DFT results

Within MACE-MPA-0 (machine-learned potential), Ti3Co3GeSi2 (space group P-6) is found to have a volume of 13.2 Å3/atom.
CuFe5Se6 (space group P-3m1, trigonal) (under uniaxial strain of -1% in the [11-20] direction) was studied in PBEsol, where its volume equals 14.7 Å3/atom.
Zn3InAlO6 (space group R3m, rhombohedral) (biaxially strained by -3% in the (0001) plane) was studied in PBEsol, where its volume equals 11.1 Å3/atom.
Within PBE, CoNi2Sn6 (space group P-3m1, trigonal) is found to have a volume of 20.5 Å3/atom.
Within rev-vdW-DF2, α-GeSe (space group Pnma, orthorhombic) is found to have a volume of 23.5 Å3/atom. As measured, GeSe (Pnma) has a volume of 22.91 Å³/atom (diffraction).
Pt3Pd3GeSi2 (space group Amm2) (-1.2% biaxial strain in the (001) plane) was studied in rSCAN, where its volume equals 14.8 Å3/atom.
Within MACE-MPA-0 (machine-learned potential), Al4AsN3 (space group Cm, monoclinic) is found to have a volume of 13.3 Å3/atom.
Within PBEsol, Ga5As3Sb2 (space group R3m, rhombohedral) is found to have a volume of 25.6 Å3/atom.
Si5C4Sn (space group R3m) (at 3 GPa) was studied in rev-vdW-DF2, where its volume equals 13.0 Å3/atom.
Within EAM (force field), Fe2CoNi (space group Pmm2, orthorhombic) is found to have a volume of 11.4 Å3/atom.
LiPdGaF6 (space group P-31c, trigonal) (biaxially strained by -1% in the (0001) plane) was studied in r2SCAN, where its volume equals 11.2 Å3/atom.
Within PET-OMat-S (machine-learned potential), FeHf2NbO8 (space group Cmm2, orthorhombic) is found to have a volume of 12.2 Å3/atom.
Pd4GeSi3 (space group Pm, monoclinic) was studied in PBE, where its volume equals 15.6 Å3/atom.
Within rVV10, SnO (space group Pmn2_1, orthorhombic) (biaxially strained by -3% in the (010) plane) is found to have a volume of 18.7 Å3/atom. Experiment gives unstrained SnO (P4/nmm) a volume of 17.48 Å³/atom (diffraction).
HgCdSeTe (space group Pmm2, orthorhombic) (biaxially strained by -1.5% in the (010) plane) was studied in Stillinger-Weber (force field), where its volume equals 30.3 Å3/atom.
Within PBEsol+D3(BJ), Ga2AlAs3 (space group Imm2, orthorhombic) (under uniaxial strain of +1.6% in the [010] direction) is found to have a volume of 22.3 Å3/atom.
Within PBE, NdCo2GaAl2 (space group Cmcm, orthorhombic) is found to have a volume of 16.6 Å3/atom.
SnSi2Ge3 (space group Imm2, orthorhombic) (under uniaxial strain of +0.5% in the [001] direction) was studied in GFN1-xTB (tight binding), where its volume equals 24.5 Å3/atom.
Within LDA, PbHgS2 (space group R-3m, rhombohedral) (8 GPa) is found to have a volume of 20.3 Å3/atom.
Within Tersoff (force field), SiGe (space group Cm, monoclinic) (biaxially strained by +1% in the (001) plane) is found to have a volume of 21.6 Å3/atom.
Y3CoSi3 (space group C2/m, monoclinic) was studied in PBE, where its volume equals 19.7 Å3/atom.
Within PET-OMAD-S (machine-learned potential), YNiC2 (space group Amm2, orthorhombic) (biaxially strained by -2% in the (001) plane) is found to have a volume of 11.6 Å3/atom.
Within PBEsol, double perovskite Cs2NaScCl6 (space group Fm-3m) is found to have a volume of 28.2 Å3/atom.
cubic BaMoO3 (biaxially strained by +3% in the (110) plane) was studied in PBEsol, where its volume equals 13.3 Å3/atom.
Ca2Cu6P5 (space group I4/mmm, tetragonal) (biaxially strained by +2% in the (001) plane) was studied in PET-OMat-S (machine-learned potential), where its volume equals 15.5 Å3/atom.
rhombohedral CsGeBr3 (space group R3m) was studied in PBEsol, where its volume equals 33.0 Å3/atom.
Ta3VO10 (space group Pm, monoclinic) (5 GPa) was studied in PBEsol, where its volume equals 13.0 Å3/atom.
AgInTe2 (space group P-4m2, tetragonal) was studied in r2SCAN, where its volume equals 34.0 Å3/atom. When AgInTe2 (I-42d) is measured, the volume is 33.02 Å³/atom (diffraction).
Within LDA, PbCd6HgSe8 (space group Pm, monoclinic) is found to have a volume of 28.7 Å3/atom.
Within PBE, monoclinic AlNbO4 (space group C2/m, monoclinic) (biaxially strained by -3% in the (001) plane) is found to have a volume of 11.6 Å3/atom.
Within PBE, InGaO3 (space group P63/mmc) is found to have a volume of 12.0 Å3/atom. When it is measured, the volume is 11.42 Å³/atom (diffraction).
Within MACE-MPA-0 (machine-learned potential), CsKFe4As4 (space group Cmmm, orthorhombic) (under uniaxial strain of -0.75% in the [100] direction) is found to have a volume of 20.9 Å3/atom.